Simulation summary

Mg2CdO3 in P-3m1 / DFT (r2SCAN) (remark: without LO-TO splitting) / top zone-centre optical mode 603 cm⁻¹
Na3Sc2AlSb3H3 in R3, #146 / DFT (r2SCAN) (remark: doubtful) / mean electronic dielectric constant ε∞ 9.032 / n∞ (orientational average) 3.005
PtRh2Zn in Cmmm, #65 / RPA@r2SCAN / E_form -0.23 eV per atom
Pt5Ge in P-1, #2 / DFT (r2SCAN) / a 4.093 Å / b-axis length 4.885 Å / unit-cell edge length c 5.585 Å / ρ_calc 18.89 g/cm³ / mean nearest-neighbor separation 2.563 Å / Ge–neighbour distance averaged over the 12 closest atoms 2.778 Å
SnSi7C8 in P-4m2, #115 / PET-OMAD-S+D3(BJ) (machine-learned potential) / E_form -0.14 eV per atom
MoRu2Cu in I4/mmm / DFT (PBEsol) / intrinsic resistivity at 300 K 24.5 μΩ-cm
Y2Au2Ga in Cmmm, #65 / DFT (LDA) / volume per atom 20.8 Å3/atom
ZnCdHg2SeTe3 in Pmm2, #25 / rev-vdW-DF2 / volume per atom 32.3 Å3/atom
Ga4NPAs2 in I-4 / DFT (r2SCAN) / lowest zone-center optical phonon frequency (negative if imaginary) 99.91 cm⁻¹ / Tr(κL)/3 at 300 K 32.46 W m⁻¹ K⁻¹ / lattice thermal conductivity perpendicular to the c axis at 300 K 33.12 W m⁻¹ K⁻¹ / lattice thermal conductivity parallel to c (300 K) 31.13 W m⁻¹ K⁻¹ / κl,avg (300 K, no isotope scattering) 33.35 W m⁻¹ K⁻¹
La3YSe6 in P3m1, #156 / DFT (r2SCAN) (remark: without LO-TO splitting) / top zone-centre optical mode 195 cm⁻¹
YNaS2 in P2/m, #10 / hybrid DFT (HSE06) / theoretical band gap 3.37 eV; vs expt.: YNaS2 (R-3m): band gap = 4.01 eV (doped, band edge in photoluminescence excitation)
NbCdBr4 in C2/m, #12 / rVV10 (remark: doubtful: it relaxed to a cell whose proportions differ from the given one's by over 8%) / density of states N(E) averaged over approximately EF ± 0.2 eV 0.474 states/eV per atom / shear modulus (VRH average) 8.50 GPa / modulus of elasticity (Hill average) 21.25 GPa / Hill-averaged Poisson ratio 0.249
lithium aluminum disulfide in I-42d, #122 / optB88-vdW / theoretical band gap 3.64 eV
Mg3Sn2Se5 in R-3m / r2SCANh / theoretical band gap 1.15 eV
Mg3InGe8 in R-3m / vdW-DF2 / volume per atom 24.9 Å3/atom
Co2Ga2Ge in P-3m1, #164 / HSE12 / density of states N(E) averaged over approximately EF ± 0.2 eV 0.375 states/eV per atom
CdAlSbSe in R3m, #160, (0001) in-plane biaxial strain of -3%, no out-of-plane cell relaxation / hybrid DFT (HSE06) (remark: without LO-TO splitting) / top zone-centre optical mode 364 cm⁻¹
Sr2SCl2 in R-3m, #166, lattice parameters set to Sr2SBr2 values / vdW-DF-cx (remark: without LO-TO splitting) / top zone-centre optical mode 237 cm⁻¹
NaLi2TaO4 in C2/m, #12 / DFT (PBEsol) / electron effective mass m* 1.03 m₀
tin diiodide in P3m1, #156 / evGW0@r2SCAN / theoretical band gap 2.81 eV; vs expt.: SnI2 (C2/m): band gap = 2.4 eV
HfCo2Cu in P4/mmm, #123 / DFT (r2SCAN) / magnetic moment per atom 0.22 μ_B/atom
Hf3ZrSn2 in P-4m2, #115, (001) in-plane biaxial strain of -1.5% / hybrid DFT (HSE06) (remark: without LO-TO splitting) / top zone-centre optical mode 245 cm⁻¹
Ag2TiSeTe2 in Cmc21, #36 / DFT (r2SCAN) / lowest zone-center optical phonon frequency (negative if imaginary) 21.45 cm⁻¹
Au2Sb in Fm-3m, #225 / DFT (r2SCAN) / E_form 0.11 eV per atom